| Compound | Space group | lab value | Theory | Result |
|---|---|---|---|---|
| Ag-Al-Bi compound Ag6AlBi | Pmm2 | - | DFT (LDA) | heat of formation 0.00 eV/atom |
| zircon-type HfSiO4 | - | volume = 10.73 Å³/atom (diffraction) | PET-OMat-S (machine-learned potential) | volume 11.0 Å³ per atom |